## YNiC₂ (Amm2, No. 38)
B3LYP results
lattice parameter a: 3.646 Å
b lattice parameter: 4.504 Å
unit cell dimension c: 6.065 Å
measured: a = 3.572, b = 4.507, c = 6.032 Å (single crystal, 320 K, single-crystal X-ray diffraction, on the paper's own axes)

## Y2C electride (R-3m)
r2SCAN0 results
lattice parameter a: 3.636 Å
unit cell dimension c: 18.194 Å
measured: a = 3.616, c = 17.965 Å

## Hg₂SO₄ (P2/c, No. 13)
BEEF-vdW results
lattice parameter a: 6.345 Å
b lattice parameter: 4.749 Å
unit cell dimension c: 8.865 Å
lattice angle β: 92.97 degrees
measured: a = 6.277, b = 4.429, c = 8.36 Å (single crystal, 295 K, single-crystal X-ray diffraction, on the paper's own axes)

## 2H-SnS₂
vdW-DF3-opt2 results
lattice parameter a: 3.683 Å
unit cell dimension c: 5.830 Å
measured: a = 3.64, c = 5.87 Å (trigonal)

## fluorite CdF₂ (Fm3̄m, No. 225)
B3LYP results
lattice parameter a: 5.460 Å
measured: a = 5.388 Å

## hambergite (Be₂(BO₃)(OH))
B3LYP results
lattice parameter a: 4.441 Å
b lattice parameter: 9.916 Å
unit cell dimension c: 12.288 Å
measured: a = 4.43, b = 9.776, c = 12.194 Å (diffraction, on the paper's own axes)

## Ta₄AlC₃ MAX phase
r2SCAN+D3 results
lattice parameter a: 3.115 Å
unit cell dimension c: 24.066 Å
measured: a = 3.09, c = 23.7 Å (β)

## K₃Nb₂AsSe₁₁ (Cc, No. 9)
r²SCAN results
lattice parameter a: 15.082 Å
b lattice parameter: 13.165 Å
unit cell dimension c: 10.046 Å
lattice angle β: 100.16 degrees